Computed values

crystal & symmetry & case & theory & remark & result & observed \\
\hline
ordered Sb$_{2}$Te$_{0.5}$S$_{2.5}$ & Pmn2$_{1}$, No. 31 & carriers: electrons & HSE06 & - & smallest direct gap between the first and second conduction bands near the band edge (HSE06, no spin-orbit coupling, up to 5 eV) 0.00 eV & - \\
Zr$_{9}$S(113) & Fddd, No. 70 & - & r2SCAN & - & electron work function 3.36 eV & - \\
AlSiS & R$\bar{3}$m, No. 166 & - & r²SCAN+rVV10 & - & modulus of rigidity 27 GPa; Young's modulus of elasticity 66 GPa & - \\
NaNiO$_{2}$ & C2/m, No. 12 & - & r²SCAN+U & - & bulk modulus B 118 GPa & NaNiO2 (monoclinic Jahn-Teller distorted layered, C2/m): bulk modulus = 119.6 GPa (290 K, high-pressure neutron powder diffraction) \\
MgCuP(331) & F$\bar{4}$3m, No. 216 & - & r2SCAN & - & surface energy σ 0.82 J m⁻² & - \\
PtGeTe & P2$_{1}$3, No. 198 & carriers: holes & a model fitted to full electron-phonon transport (PBEsol, on bands fitted to HSE06's, with spin-orbit coupling) & not converged & peak directionally averaged thermoelectric power factor for holes, predicted by a model fit to full matrix elements 87 μW/(cm K²) & - \\
Cs3Al3Ti4SiO16 & P-42m & (001) surface & r2SCAN & perhaps lowered by a distortion & surface energy σ 1.71 J m⁻² & - \\
LiPd$_{2}$ & R$\bar{3}$m, No. 166 & start: r²SCAN & G₀W₀@r²SCAN & - & G_0W_0(r²SCAN) QP spectral weight Z at the Fermi energy 0.65; Fermi-level band narrowing in r2SCAN-based single-shot GW 9 %; r2SCAN+G0W0 occupied QP bandwidth 6.33 eV & - \\
Li$_{2}$V$_{3}$Se$_{4}$ & P$\bar{3}$m1, No. 164 & - & r2SCAN & - & average volume per atom 18.0 Å^3/atom & - \\
Mg2TiO3 & P-3m1 & - & r2SCAN & - & average volume per atom 9.5 Å^3/atom & - \\
ordered Mg$_{0.5}$Zn$_{0.5}$S & R3m, No. 160 & temperature: 300 & Boltzmann equation in PET-MAD, on a structure that the potential relaxed and DFT didn't & - & MLIP-BTE fraction of phonon thermal conductivity arising from intermode tunneling at 300 K 0.80 %; τ$_{4ph}$⁻¹/τ$_{tot}$⁻¹ for heat-carrying phonons at T = 300 K (machine-learned potential, Boltzmann equation) 8.5 %; phonon mean free path at 50% cumulative lattice thermal conductivity at 300 K (BTE, machine-learning potential) 111.1 nm; aa component of the lattice thermal conductivity tensor at 300 K (phonon Boltzmann equation, ML interatomic potential) 19.80 W/m-K; lattice thermal conductivity κ$_{b}$ at 300 K from BTE calculations with an ML potential 19.80 W/m-K; c-axis phonon thermal conductivity κ$_{ph}$ at T = 300 K (Boltzmann transport equation, MLFF) 15.69 W/m-K & - \\
PtAg & P$\bar{6}$m2, No. 187 & - & r2SCAN & - & modulus of rigidity 59 GPa; Young's modulus of elasticity 160 GPa & - \\